Computed values

DFT-r2SCAN predicts that rock-salt HfC (Fm-3m) has a volume of 12 Å³ per atom.
DFT-r2SCAN gives MgNb3O3 (Pm-3m, no. 221) a density of 7.05 g/cm³, a cohesive energy of 5.89 eV/atom and a states at Fermi level of 0.623 per eV per atom.
VASP (PBEsol with hybrid band edges) gives the 4H polytype of SiC containing 10^18.8 Al dopant atoms/cm³ after growth at 1900 °C in a 10^−1 bar hydrogen ambient with anion share 0.9 (remark: hydrogen from H2 or its compound with the anion, whichever gives it the lower chemical potential) a log10 of the holes per cm³ of 16.47, a log10 of the compensating charge per cm³ of 15.05, a log10 of the solubility per cm³ of 19.95 and a supersaturation of -0.862 eV.
Experiment gives Sr2V2O7 (P41) a volume of 14.50 Å³/atom (diffraction). PBE0 predicts that triclinic Sr2V2O7 has a volume of 15 Å³ per atom.
the study of a defect (r²SCAN+rVV10, against HSE06's band edges) predicts that interstitial H in NaLaPo2 (Fd-3m) has a defect's formation energy in mid-gap, under the growth that favours it of 1.36 eV.
DFT-PBEsol predicts that CsLaRh4As4 (P4/mmm) has a density of 7.83 g/cm³ and a states at Fermi level of 0.51 per eV per atom.
r²SCAN+rVV10 predicts that the Rb2Cd2O3(111) surface (C2/m, no. 12) has an ionization energy of 4.0 eV.
DFT-r2SCAN predicts that CsNaPd4Si4 (Amm2) has a formation energy of -0.5 eV per atom.